Calculated properties

1. Lu₄SnN₂S (P6̄m2), with the lattice vectors of Sc₄SnN₂S: HSEsol electronic DOS in a window of about ±0.2 eV centered on the Fermi energy 0.205 states/eV per atom
2. titanium tin sulfide (TiSnS₄) (I4̄): r²SCAN+rVV10 computed lowest direct bandgap 1.566 eV
3. TiO2 (Pna21), +2% uniaxial strain along [010], other dimensions held: HISS computed lowest direct bandgap 5.642 eV; vs experiment: unstrained TiO2 (anatase, I41/amd): smallest direct gap = 3.98 eV (experiment quoted from earlier work)
4. HfV3Ga2C2 (P3m1): PET-OMat-S (machine-learned potential) shear modulus (VRH average) 104.0 GPa, E_VRH 253.3 GPa, C11 270.3 GPa, C12 71.83 GPa, C13 99.61 GPa, C33 263.6 GPa
5. NaBiTi₂O₆ (bismuth sodium titanate) (Pmm2): GGA-PBEsol (remark: doubtful: it relaxed to a cell whose proportions differ from the given one's by over 8%) transverse wave speed c_T in a polycrystalline solid 2.758 km/s, elastic Debye temperature θ_D 398.1 K
6. indium gallium aluminum arsenide (In₃GaAl₃As₇) (R3m): GGA-PBEsol ΔH_f -0.29 eV atom⁻¹
7. Mg₂GeO₄ (magnesium orthogermanate) (Fddd): GGA-PBEsol electron band mass 0.33 m0
8. Ta3Ru4Cu (Pmmm), +3% uniaxial strain along [001]: r²SCAN longest Cu bond length in the first coordination shell 3.185 Å, strain averaged over the two transverse directions -0.874 %
9. Sc-Rh-Ir compound ScRhIr₂ (P4/mmm): r²SCAN (remark: without LO-TO splitting) highest optical phonon frequency at Γ 252 cm^-1
10. gold copper gallium oxide (AuCuGa₂O₄) (P6̄m2): PET-MAD-S 1.6 (machine-learned potential) lowest zone-centre optic mode frequency (negative when imaginary) 52.13 cm^-1, average lattice thermal conductivity at room temperature 16.90 W m⁻¹ K⁻¹, κ_L perpendicular to c at room temperature 18.33 W m⁻¹ K⁻¹, lattice contribution to the c-axis thermal conductivity at room temperature 14.05 W m⁻¹ K⁻¹, lattice thermal conductivity (κ_xx + κ_yy + κ_zz)/3 at room temperature with one isotope per element 17.09 W m⁻¹ K⁻¹
11. tantalum niobium tungsten carbide (TaNbW₂C₃) (R3m): r²SCAN a-axis length 3.078 Å, c-axis lattice parameter 30.18 Å, ρ 13.62 g/cm3, avg. NN distance r_NN 2.157 Å
12. Ti₄PN₂S (P6̄m2): MACE-MPA-0 (machine-learned potential) lowest zone-centre optic mode frequency (negative when imaginary) 121.5 cm^-1